{"compound": "Cu6Sn5", "space_group": "C2/c", "experimental value": "shear modulus = 32.68 GPa (293 K, from Young's modulus and Poisson's ratio measured in compression), Young's modulus = 85.56 GPa (293 K, static compression test)", "method": "DFT (r2SCAN)", "G [GPa]": 42, "E-modulus [GPa]": 110}